Computed values

compound  functional  result  expt.
blue gold (AuIn2)  DFT-PBEsol  elastic stiffness constant C33 92.8 GPa; elastic stiffness constant C44 23.9 GPa; elastic stiffness constant C66 23.9 GPa  -
brucite Mg(OH)2  vdW-DF2  shear modulus (isotropic average) 32.4 GPa; Young's modulus of a randomly oriented polycrystal 77.9 GPa; aggregate Poisson's ratio 0.200; elastic stiffness constant C11 148 GPa; elastic stiffness constant C12 42.0 GPa; elastic stiffness constant C13 10.6 GPa  shear modulus = 33.4 GPa (Brillouin elastic constants), C11 = 156.7 GPa (brucite, trigonal, single crystal, 300 K, Brillouin scattering), C12 = 44.4 GPa (brucite (CdI2-type, trigonal), single crystal, 300 K, Brillouin spectroscopy), C13 = 12 GPa (brucite, trigonal, single crystal, 300 K, Brillouin scattering)